K₃Bi₂V₃O₁₂ (C2/c) (temperature: 300) was studied in r2SCAN, where its c-axis phonon thermal conductivity κ_ph at T = 300 K (Boltzmann transport equation, r²SCAN meta-GGA) equals 1.20 W/m-K.

Within r2SCAN+rVV10, 3R-WS₂ (R3m) (temperature: 300) is found to have a c-axis phonon thermal conductivity κ_ph at T = 300 K (Boltzmann transport equation, r²SCAN meta-GGA) of 2.67 W/m-K and a gain in phonon thermal conductivity at 300 K on removing isotope scattering (r2SCAN with a dispersion correction) of 35.7 %. Experimentally, WS2 (P63/mmc) has a thermal conductivity of 1.7 W/(m K) (along c, 295 K).

Within r2SCAN, LaB3O6 (Pca21) (temperature: 300) is found to have a c-axis phonon thermal conductivity κ_ph at T = 300 K (Boltzmann transport equation, r²SCAN meta-GGA) of 9.47 W/m-K.

AuSbTe (C2/c) (temperature: 300) was studied in r2SCAN+rVV10, where its c-axis phonon thermal conductivity κ_ph at T = 300 K (Boltzmann transport equation, r²SCAN meta-GGA) equals 2.86 W/m-K.

Within r2SCAN, AgGaSi₂As₄ (I-4) (temperature: 300, grain: 50) is found to have a c-axis phonon thermal conductivity κ_ph at T = 300 K (Boltzmann transport equation, r²SCAN meta-GGA) of 8.64 W/m-K and a ratio of polycrystalline to single-crystal lattice thermal conductivity for 50 nm grains at 300 K in r2SCAN of 33 %.

CuTeSeBr (P21/c) (temperature: 300) was studied in r2SCAN+rVV10, where its c-axis phonon thermal conductivity κ_ph at T = 300 K (Boltzmann transport equation, r²SCAN meta-GGA) equals 0.78 W/m-K.

Within r2SCAN, LaTaO4 (P21/c) (temperature: 300) is found to have a c-axis phonon thermal conductivity κ_ph at T = 300 K (Boltzmann transport equation, r²SCAN meta-GGA) of 1.44 W/m-K.

TiO₂ (C2/m) (temperature: 300) was studied in r2SCAN, where its c-axis phonon thermal conductivity κ_ph at T = 300 K (Boltzmann transport equation, r²SCAN meta-GGA) equals 3.93 W/m-K. As measured, TiO2 (rutile, P42/mnm) has a thermal conductivity of 12.9 W/(m K) (along c, 298 K).

Within r2SCAN, Rb₄Pt₃S₅ (R-3) (temperature: 300) is found to have a c-axis phonon thermal conductivity κ_ph at T = 300 K (Boltzmann transport equation, r²SCAN meta-GGA) of 0.25 W/m-K.

BeB2S4 (I-4) (temperature: 300) was studied in r2SCAN, where its c-axis phonon thermal conductivity κ_ph at T = 300 K (Boltzmann transport equation, r²SCAN meta-GGA) equals 67.10 W/m-K.

Within r2SCAN, C-type La₂O₃ (temperature: 300) is found to have a c-axis phonon thermal conductivity κ_ph at T = 300 K (Boltzmann transport equation, r²SCAN meta-GGA) of 6.47 W/m-K.

Within r2SCAN, ZnHfN2 (P3m1) (temperature: 300) is found to have a c-axis phonon thermal conductivity κ_ph at T = 300 K (Boltzmann transport equation, r²SCAN meta-GGA) of 7.71 W/m-K.

Within r2SCAN, Cs₄ZnSnSb₂Te₂ (Pccm) (temperature: 300) is found to have a c-axis phonon thermal conductivity κ_ph at T = 300 K (Boltzmann transport equation, r²SCAN meta-GGA) of 0.89 W/m-K.

Within r2SCAN, Cs₄MgBi₂ (R-3m) (temperature: 300) is found to have a c-axis phonon thermal conductivity κ_ph at T = 300 K (Boltzmann transport equation, r²SCAN meta-GGA) of 0.33 W/m-K.

BaNiO₃ (Pnma) (temperature: 300) was studied in r2SCAN, where its c-axis phonon thermal conductivity κ_ph at T = 300 K (Boltzmann transport equation, r²SCAN meta-GGA) equals 3.14 W/m-K.

ZnBeS₂ (I-42d) (temperature: 300, grain: 20) was studied in r2SCAN, where its c-axis phonon thermal conductivity κ_ph at T = 300 K (Boltzmann transport equation, r²SCAN meta-GGA) equals 20.96 W/m-K.

wurtzite-derived MgGeN₂ (temperature: 300) was studied in r2SCAN, where its c-axis phonon thermal conductivity κ_ph at T = 300 K (Boltzmann transport equation, r²SCAN meta-GGA) equals 67.63 W/m-K.

ZnBe₂Te₃ (I-4m2) (temperature: 300, grain: 20) was studied in r2SCAN, where its c-axis phonon thermal conductivity κ_ph at T = 300 K (Boltzmann transport equation, r²SCAN meta-GGA) equals 14.52 W/m-K.

ZrSn₂O₆ (Pnnm) (temperature: 300) was studied in r2SCAN, where its c-axis phonon thermal conductivity κ_ph at T = 300 K (Boltzmann transport equation, r²SCAN meta-GGA) equals 37.44 W/m-K.

Within r2SCAN, cubic Y₂O₃ (temperature: 300, grain: 20) is found to have a c-axis phonon thermal conductivity κ_ph at T = 300 K (Boltzmann transport equation, r²SCAN meta-GGA) of 13.29 W/m-K. In the lab, it shows a thermal conductivity of 14 W/(m K) (293 K).

Within r2SCAN, Cu₂MgHfO₄ (P2/m) (temperature: 300) is found to have a c-axis phonon thermal conductivity κ_ph at T = 300 K (Boltzmann transport equation, r²SCAN meta-GGA) of 8.17 W/m-K and a κ_lat/α_linear (r2SCAN, 300 K) of 1.64 MW/m.

Within r2SCAN, MgPt₃O₆ (Cmmm) (temperature: 300) is found to have a c-axis phonon thermal conductivity κ_ph at T = 300 K (Boltzmann transport equation, r²SCAN meta-GGA) of 37.49 W/m-K.

Within r2SCAN, ZrSn3O8 (Pmmm) (temperature: 300) is found to have a c-axis phonon thermal conductivity κ_ph at T = 300 K (Boltzmann transport equation, r²SCAN meta-GGA) of 42.04 W/m-K.

Within r2SCAN, stannite Cu2HgSiTe4 (I-42m) (temperature: 300) is found to have a c-axis phonon thermal conductivity κ_ph at T = 300 K (Boltzmann transport equation, r²SCAN meta-GGA) of 2.06 W/m-K.

AlN (F-43m) (temperature: 300, grain: 20) was studied in r2SCAN, where its c-axis phonon thermal conductivity κ_ph at T = 300 K (Boltzmann transport equation, r²SCAN meta-GGA) equals 312.82 W/m-K. When AlN (P63mc) is measured, the thermal conductivity is 180 W/(m K) (ceramic, sintered).

AuZn₂InSb₈ (P2₁) (temperature: 300) was studied in r2SCAN, where its c-axis phonon thermal conductivity κ_ph at T = 300 K (Boltzmann transport equation, r²SCAN meta-GGA) equals 2.68 W/m-K.

Within r2SCAN, SiB₄O₈ (C2) (temperature: 300) is found to have a c-axis phonon thermal conductivity κ_ph at T = 300 K (Boltzmann transport equation, r²SCAN meta-GGA) of 44.50 W/m-K.

GeAs (Pbam) (temperature: 300) was studied in r2SCAN, where its c-axis phonon thermal conductivity κ_ph at T = 300 K (Boltzmann transport equation, r²SCAN meta-GGA) equals 33.45 W/m-K.

ZnSn3O7 (Pmn21) (temperature: 300) was studied in r2SCAN, where its c-axis phonon thermal conductivity κ_ph at T = 300 K (Boltzmann transport equation, r²SCAN meta-GGA) equals 15.18 W/m-K.

CdZnSb2 (P21/c) was studied in r2SCAN, where its c-axis phonon thermal conductivity κ_ph at T = 300 K (Boltzmann transport equation, r²SCAN meta-GGA) equals 1.03 W/m-K.

LaNdAl₂O₆ (R32) (temperature: 300) was studied in r2SCAN, where its c-axis phonon thermal conductivity κ_ph at T = 300 K (Boltzmann transport equation, r²SCAN meta-GGA) equals 8.43 W/m-K.

Within r2SCAN, ZrSnO₄ (Pmmm) (temperature: 300) is found to have a c-axis phonon thermal conductivity κ_ph at T = 300 K (Boltzmann transport equation, r²SCAN meta-GGA) of 30.82 W/m-K.